Simulation summary

Crystal & Symmetry & Case & Theory & Remark & Result & measured \\
\hline
ZrSnO$_{4}$ (100) & Cmmm, orthorhombic & - & DFT-r2SCAN & - & valence band maximum below the vacuum level 7.7 eV & - \\
Zr$_{2}$CdIn (021) & Cmmm, orthorhombic & - & DFT-r2SCAN & - & ΔE$_{ads}$ of undissociated NH$_{3}$ at the r²SCAN level -1.07 eV & - \\
Cd$_{3}$ZnS$_{4}$ (110) & P$\bar{4}$3m, cubic & - & DFT-r2SCAN & - & ΔE$_{ads}$ of undissociated H$_{2}$ at the r²SCAN level -0.12 eV & - \\
K2Cu2SnTe4 & Ibam & - & r2SCAN+rVV10 & - & theoretical density 4.98 g/cm3; E$_{compound}$ − E$_{competing}$ phases 45 meV atom⁻¹; atomisation energy per atom 3.16 eV per atom & - \\
orthorhombic Y2TiO5 & Pnma & interstitial Br & r2SCAN, against HSE06's band edges & - & donor ionization energy ΔE$_{D}$ from the conduction band edge 3.67 eV; acceptor energy level E$_{A}$ measured from the top of the valence band 1.52 eV; depth of the deepest CTL from the closest band edge 1.52 eV & - \\
Ba8V7O22 & R-3m & - & DFT-HSE06 & - & calculated band gap 0.3 eV & - \\
BaHf$_{4}$N$_{6}$ (130) & Cmcm, orthorhombic & - & DFT-r2SCAN & - & γ$_{surf}$ 1.2 J/m2 & - \\
FeSi-type cobalt monosilicide & - & - & DFT-r2SCAN & - & bulk elastic modulus 247 GPa & bulk modulus 207 GPa \\
BiGaS3 & P21/c & - & r2SCAN+rVV10 & - & bulk elastic modulus 35 GPa & - \\
La$_{2}$Co$_{2}$Ag & Cmmm, orthorhombic & - & DFT-r2SCAN & - & shear modulus of elasticity 20 GPa; E-modulus 54 GPa & - \\
Zr$_{5}$As$_{2}$Te$_{4}$ & C2/m, monoclinic & - & r2SCAN+rVV10 & the magnetic order is undecided & net magnetization 0.0 μB per atom & - \\
Au$_{5}$Cd$_{8}$ & I$\bar{4}$3m, cubic & - & DFT-r2SCAN & - & shear modulus of elasticity 33 GPa; E-modulus 88 GPa & - \\
Zr$_{4}$AlN$_{2}$ & Cmcm, orthorhombic & - & DFT-r2SCAN & - & net magnetization 0.0 μB per atom & - \\
wurtz-stannite Li$_{2}$CdGeS$_{4}$ & - & - & HISS & - & band gap calculated with HISS 3.98 eV; calculated excess of the smallest direct bandgap over the fundamental bandgap at the HISS level 0.00 eV & optical gap 3.1 eV (diffuse-reflectance spectroscopy) \\
In$_{2}$S$_{5}$ & C2/m, monoclinic & - & DFT-HSE06 & - & calculated band gap 1.8 eV & - \\
Ba$_{15}$CaCu$_{8}$O$_{24}$ & C2, monoclinic & - & r2SCAN+U & - & calculated band gap 1.5 eV & - \\